According to r2SCAN, MgHf₂CoNi₂Sb₃ (space group No. 119) has a bulk modulus B_0 of 125 GPa. Measurements on MoB2 (R-3m) find a bulk modulus of 299 GPa (powder, synchrotron XRD in a diamond anvil cell). At the r2SCAN level, rhombohedral molybdenum diboride shows a bulk modulus B_0 of 312 GPa. According to r²SCAN+rVV10, RbSbS₂(221̄) surface (space group No. 15) has a γ_surf of 0.28 J/m². According to DD-r²SCANH with spin-orbit coupling, Rb₃K₃BaHfNb₆O₂₁ (space group No. 146) has a calculated VBM–CBM gap of 4.36 eV. At the BSE on r²SCAN level, RuOCl4 (space group I4) shows a linear dichroism in O K-edge XAS of 8.64 Mb and an energy of the first O K-edge peak below the conduction band minimum (BSE) of 2.4 eV. Experiment gives Fe23B6 (Fm-3m) a volume of 10.74 Å³/atom (diffraction). At the r2SCAN level, Cr23C6-type Fe₂₃B₆ (space group No. 225) shows an atomic volume of 10.4 A^3/atom. According to HSE06, Zr₆CBr₁₂ (space group No. 148) has a calculated VBM–CBM gap of 0.82 eV. According to DD-RSH-CAM with spin-orbit coupling, the barium zirconium sulfide Ba₃ZrS₅ (space group No. 123) has a calculated bandgap difference (lowest direct − fundamental, DD-RSH-CAM) of 0.19 eV. At the HSE06+D3 level, GaSe (gallium selenide) (space group No. 58) shows a magnetic moment of 0.00 μB per atom. According to r2SCAN, Na2Si2O5 (space group P21) has a bulk modulus B_0 of 50 GPa. At the r²SCAN+rVV10 level, InGeS(0001) surface (space group No. 166) shows a valence band maximum below the vacuum level of 5.66 eV. According to r2SCAN, the barium silver scandium telluride BaAgScTe₃ (space group No. 62) has an E_form of -1.37 eV/atom.